First-principles data

Formula	Space group	System	Method	Remark	Result	lab value
(CNCl)2(CO2)	P-3m1	-	r2SCAN+D4	-	mass density 1.69 g/cm³; formation energy with respect to competing phases 315 meV per atom	-
AgSbSe2	R-3m	-	HSEsol	-	ΔEf -0.21 eV per atom	AgSbSe2 (Fm-3m): formation enthalpy = -91 kJ/mol (298 K, EMF)
KGe2Cl5	I4/mcm	-	r2SCAN+rVV10	-	calculated bandgap 2.81 eV	-
Ta2CN	P6_3/mmc	-	r²SCAN	-	ΔEf -0.91 eV per atom	-
Fe4BN5	I-4	double counting: fixed, kelvin: 600	PBEsol+DMFT at 600 K with a fixed double counting	-	mean persistent Fe moment (DMFT) 0.8 μ_B	-
TmFeO3	Pnma	-	HSE06	4f levels left out	calculated min. direct gap 3.67 eV	-
ThCCl	P-3m1	-	r2SCAN+rVV10	-	ΔEf -1.21 eV per atom	-
SbNS2Cl6	Immm	-	HSE06	-	calculated bandgap 2.59 eV	-
Ti5Sn4	P6_3/mcm	-	r²SCAN	-	mass density 6.92 g/cm³; formation energy with respect to competing phases 17 meV per atom; E_coh 4.43 eV per atom; DOS at the Fermi level 0.47 per eV per atom	-
LiInH4	I41/a	-	r²SCAN	-	mass density 3.08 g/cm³; formation energy with respect to competing phases 153 meV per atom; E_coh 2.22 eV per atom	-
NdPdAg4As2	P2_1/m	without spin polarization	r²SCAN	4f levels left out	calculated bandgap 0.00 eV	-
Cs3BP2	C2/c	-	r²SCAN	-	ΔEf -0.55 eV per atom	-
SbSO2F5	Cc	-	r2SCAN+D4	-	volume per atom 15.9 Å³/atom	SbSO2F5 (P21/c): volume = 16.68 Å³/atom (diffraction)
Mn7O12	P-1	-	r²SCAN	-	net spin moment 0.00 Bohr magnetons per atom	-
Sr(NO2)2	Cm	-	HSE06	-	calculated bandgap 3.83 eV	-
SrFe2O4	F-43m	-	r2SCAN+U	-	volume per atom 20.9 Å³/atom	SrFe2O4 (P21/c): volume = 14.32 Å³/atom (diffraction)
PbBiTe2Br	P6_3mc	-	HSE06	-	calculated bandgap 1.71 eV	-
BiAuOSe	Cmme	-	HSE06+D3	-	calculated min. direct gap 0.77 eV; mass density 11.17 g/cm³; formation energy with respect to competing phases 32 meV per atom	-
MnNiIr	Imm2	-	PBE	-	maximum local moment m_max 2.43 μ_B; magnetisation μ0M 0.00 T; magnitude of the spin polarization at the Fermi level 0.0 %; energy of the lowest non-ferromagnetic order relative to the ferromagnetic state -165 meV per magnetic atom	-
CuPSe4	C2/c	gap: HSE06, wavelength: 589, thickness: 500	an independent-particle absorption spectrum (r2SCAN, shifted to HSE06's gap)	-	calculated absorption onset offset E_onset − Eg 0.08 eV; polarization-dependent absorption edge shift 0.10 eV; absorption coefficient at 589 nm 30.43 per μm; maximum theoretical power conversion efficiency (PCE) of a solar absorber layer 500 nm thick 30.2 %; index of refraction at 589 nm 3.49; Δn(589 nm) 2.074	-
K2ZrF6	P-3m1	-	PBE	-	net spin moment 0.00 Bohr magnetons per atom	-
PbCo(TeO3)2	P2_1/c	-	r2SCAN+U	-	calculated bandgap 2.55 eV	-
SiO2	I-4m2	-	PBEsol	-	mass density 1.58 g/cm³	SiO2 (amorphous, fused quartz fiber): density = 2.2 g/cm³
Fe6Pd6Pt	R-3	-	PBE	-	net spin moment 1.54 Bohr magnetons per atom	-